Calculations on alpha-yttrium pyrosilicate with PBEsol yield a total magnetic moment per atom of 0.00 Bohr magnetons per atom.
With r2SCAN, we obtain for ZnP2I (P21/c) a K0 of 20 GPa.
With the study of adsorption in HSE06 (starting from r²SCAN's structures), we obtain for the (11-20) face of Li6CuAl2 (R-3m) a DFT-HSE06 adsorption energy of atomic oxygen of -1.88 eV.
With r2SCAN, we obtain for PtMo15O47 (P1) a modulus of rigidity of 36 GPa and a modulus of elasticity of 77 GPa.
With r2SCAN, we obtain for Al2O2(TeO3) (P-1) a mean atomic volume of 11.7 Å³/atom.
With DD-r²SCANH with spin-orbit coupling, we obtain for Ti2Co2SnTe (I-42d) an energy by which the lowest direct gap exceeds the band gap with the DD-r2SCANH functional of 0.00 eV.
Calculations on rock-salt strontium telluride with r²SCAN+rVV10 yield a K0 of 37 GPa. When it is measured, the bulk modulus is 40 GPa (powder, high-pressure X-ray diffraction).
With r2SCAN, we obtain for the (110) face of ordered Cd0.125Zn0.875Se (F-43m) a specific surface energy of 0.40 J/m2.
Calculations on AlTi3N2 (P63/mmc) with r2SCAN yield a calculated band gap Eg of 0.00 eV.
With r2SCAN, we obtain for the (112) surface of HfGaAlSi (I-4m2) a specific surface energy of 1.19 J/m2.
Calculations on Sn3Sb2Te3 (R3m) (scheme: MBD-FI, parts: layers) with HSE06 without dispersion (on r²SCAN+rVV10's structures) yield an exfoliation energy (HSE06, no vdW correction) of 15.5 meV Å⁻².
Calculations on ordered CsSe0.5S0.5 (P21/c) with r²SCAN+rVV10 yield a modulus of rigidity of 6 GPa and a modulus of elasticity of 15 GPa.
Calculations on the (102) face of TlY2Cl7 (P21/c) with r²SCAN+rVV10 yield a specific surface energy of 0.28 J/m2.
With r²SCAN+rVV10, we obtain for Na4O(SO4) (P21) a calculated band gap Eg of 2.81 eV.
With r2SCAN, we obtain for MgNb2O6 (magnesium niobate) (P-31m) a formation energy per atom of -2.90 eV per atom. As measured, MgNb2O6 (Pbcn) has a formation enthalpy of -2576 kJ/mol, or -2.966 eV/atom (powder, DSC heat of reaction of MgO with Nb2O5).
With r²SCAN+rVV10, we obtain for the (001) face of KNaAl2Te2S2 (C2/c) (against: water) an ionisation potential from a semi-local functional of 5.54 eV and a χ (semilocal DFT) of 3.02 eV.
Calculations on the (100) face of cubic perovskite BaNbO3 with r2SCAN yield a specific surface energy of 1.27 J/m2.
With r²SCAN+rVV10, we obtain for Ba5P3 (R-3m) a mean atomic volume of 45.1 Å³/atom.
Calculations on FeGaO3 (gallium ferrite) (R-3) with HSE06 yield a largest site-resolved magnetic moment of 3.99 Bohr magnetons, a saturation magnetization of 0.00 T and a magnetic energy difference ΔE = E_other − EFM (lowest-energy other order) of -11 meV per magnetic atom. Measurements on FeGaO3 (Pna21) find an ordered moment of 3.9 μB (for Fe, Fe1 site). Measurements on FeGaO3 (orthorhombic Pc2_1n, Pna21) find a saturation moment per atom of 0.09 μB (ceramic, 5 K, vibrating sample magnetometry).
With r2SCAN, we obtain for Ba2MnTiO6 (R3m) a largest site-resolved magnetic moment of 2.46 Bohr magnetons, a saturation magnetization of 0.00 T and a magnetic energy difference ΔE = E_other − EFM (lowest-energy other order) of -33 meV per magnetic atom.
Calculations on NbP (niobium phosphide) (P63/mmc) with r2SCAN yield a modulus of rigidity of 69 GPa and a modulus of elasticity of 184 GPa.
Calculations on Cu7Si2 (Cmcm) with r2SCAN yield a calculated band gap Eg of 0.00 eV.
Calculations on RuSn (P213) (elements: metals) with r2SCAN yield a lowest E_f (antisite pair) of 2.73 eV.
Calculations on CdAlSiP3 (P21) with HSE06 yield a calculated band gap Eg of 2.37 eV.
Calculations on the (011) surface of Ba3AgWO6F (P21) with r2SCAN yield a specific surface energy of 0.62 J/m2.
With r2SCAN, we obtain for AgV2F7 (P-1) a largest site-resolved magnetic moment of 1.58 Bohr magnetons, a saturation magnetization of 0.32 T and a magnetic energy difference ΔE = E_other − EFM (lowest-energy other order) of 4 meV per magnetic atom.
Calculations on Zn2GeO4 (zinc germanate) (R-3) with HSE06 yield a calculated smallest valence-to-conduction band separation at the same k-point of 4.07 eV and a calculated band gap including spin-orbit coupling of 4.07 eV. When it is measured, the band gap is 4.68 eV.
With r2SCAN, we obtain for the (011) surface of orthorhombic Fe3B (Pnma) a work function Φ of 4.15 eV.
With r2SCAN, we obtain for the (10-13) face of YCuSb (P63/mmc) a work function Φ of 3.33 eV.
Calculations on Co6O7(OH)5 (P21/m) with r²SCAN+U yield a total magnetic moment per atom of 0.00 Bohr magnetons per atom.
Calculations on In2Sn4Te (P-3m1) with r2SCAN yield a formation energy per atom of -0.07 eV per atom.
Calculations on the (001) face of LuAgSe2 (Pnma) with r2SCAN (remark: perhaps lowered by a distortion) yield a specific surface energy of 0.52 J/m2.